{"compound": "ZrTi5N6", "space_group": "C2/m", "method": "GFN1-xTB (tight binding)", "V/N [Å^3/atom]": 9.3}
{"compound": "AlInPSb", "space_group": "Pmm2, orthorhombic", "system": "uniaxial strain ∥ [001]: +2.4%", "method": "PET-OMat-S (machine-learned potential)", "V/N [Å^3/atom]": 28.2}
{"compound": "NbHfO4", "space_group": "Cmmm", "method": "PET-OMat-S (machine-learned potential)", "isotropic shear modulus μ (Hill approximation) [GPa]": 81.78, "E_Hill [GPa]": 216.9, "Hill-averaged Poisson ratio": 0.326, "isotropic aggregate VP [km s⁻¹]": 6.546, "polycrystalline transverse sound velocity [km s⁻¹]": 3.327, "Debye temperature derived from elastic moduli [K]": 477.5}
{"compound": "LuLaCO", "space_group": "R3m, rhombohedral", "system": "uniaxial strain ∥ [0001]: +1.5%", "method": "DFT (PBEsol)", "remark": "doubtful: the gap is so narrow that the bands may be crossed or inverted", "calculated E_gap [eV]": 0.05}
{"compound": "Li2BiNbO6", "space_group": "R3", "method": "DFT (PBEsol)", "me* [m0]": 0.62}
{"compound": "rock salt SrSe", "system": "uniaxial strain ∥ [001]: -1.2%", "experimental value": "unstrained SrSe (Fm-3m): band gap = 3.81 eV (single crystal, optical spectra)", "method": "GW (G0W0@PBE)", "calculated E_gap [eV]": 3.41}
{"compound": "intermetallic TiTa", "space_group": "Pm-3m, cubic", "method": "DFT (PBE)", "ρ_calc [g/cm³]": 10.85, "average nearest-neighbour interatomic distance [Å]": 2.833, "lattice parameter a [Å]": 3.272, "minimum nearest-neighbour distance for Ti [Å]": 2.833}
{"compound": "Ge2ZrSnO6", "space_group": "R3m, rhombohedral", "system": "(10-10) biaxial strain, ε = -1%", "method": "DFT-LDA", "strain energy per atom [meV per atom]": 1.628, "average of the two in-plane principal stresses (tension taken as positive) [GPa]": -1.718}
{"compound": "hafnium tin oxide (HfSn3O8)", "space_group": "I-42m, tetragonal", "method": "SCAN", "remark": "doubtful: it includes the strain energy of another functional's geometry", "formation energy from the elements [eV per atom]": -2.30}
{"compound": "WMoSe2Te2", "space_group": "P-6m2", "method": "rVV10", "calculated E_gap [eV]": 0.72}
{"compound": "barium lead niobium oxide (BaPbNb2O6)", "space_group": "I4/mmm, tetragonal", "method": "LAK", "average DOS within approximately ±0.4 eV of the Fermi level [states/eV per atom]": 0.308}
{"compound": "bismuth oxide (BiO2)", "space_group": "P42/mnm, tetragonal", "system": "initial structure: rutile", "method": "r2SCAN meta-GGA", "average DOS within approximately ±0.4 eV of the Fermi level [states/eV per atom]": 0.345, "E − E_fluorite [meV per atom]": -88.67}
{"compound": "indium aluminum antimonide (In3AlSb4)", "space_group": "Cm, monoclinic", "system": "(010) biaxial strain, ε = +2%", "method": "PET-OMat-S+D3(BJ) (machine-learned potential)", "strain energy per atom [meV per atom]": 6.634, "average of the two in-plane principal stresses (tension taken as positive) [GPa]": 1.549}
{"compound": "molybdenum nitride (MoN2)", "space_group": "P63/mmc, hexagonal", "method": "PET-OMAD-S (machine-learned potential)", "V/N [Å^3/atom]": 9.3}
{"compound": "NbTiSiGe", "space_group": "Pmm2, orthorhombic", "method": "DFT (PBEsol)", "V/N [Å^3/atom]": 15.5}
{"compound": "Ni2SSe", "space_group": "P3m1, trigonal", "method": "rev-vdW-DF2", "ρ_calc [g/cm³]": 5.707, "average nearest-neighbour interatomic distance [Å]": 2.226, "lattice parameter a [Å]": 3.610, "lattice parameter c [Å]": 17.67, "average Ni-site bond length (first coordination sphere) [Å]": 2.275}